Calculated properties

Ni2ZrSi2 (I4/mmm)
functional: GGA-PBEsol
volume per atom: 13 A^3/atom
experiment: volume = 13.61 Å³/atom (diffraction)

InN₄Sc₂Y (No. 65)
functional: LDA
electron effective mass: 0.28 m0